Calculated properties

Li4 O16 Ti5 V3 (space group P2/m) by r2SCAN+U -> bulk modulus B 130 GPa
Hf2 Ru3 Y1 (space group P3̄m1) by r2SCAN meta-GGA -> bulk modulus B 176 GPa
Fe17 Tc12 (space group I4̄3m) by r2SCAN meta-GGA -> bulk modulus B 201 GPa
Mn3Co4Si (space group R-3m) by r2SCAN meta-GGA -> bulk modulus B 221 GPa
Pd2ThO4 (space group I41/a) by r2SCAN meta-GGA -> bulk modulus B 190 GPa
La4Mg3Al (space group R-3m) by r2SCAN meta-GGA -> bulk modulus B 37 GPa
Mo1 O6 Rb1 Sb1 (space group Imma) by r2SCAN meta-GGA -> bulk modulus B 124 GPa
ZrSiO4 (space group I41/amd) by r2SCAN meta-GGA -> bulk modulus B 226 GPa [experimental value: bulk modulus 233.3 GPa (zircon, 293 K, resonant ultrasound spectroscopy)]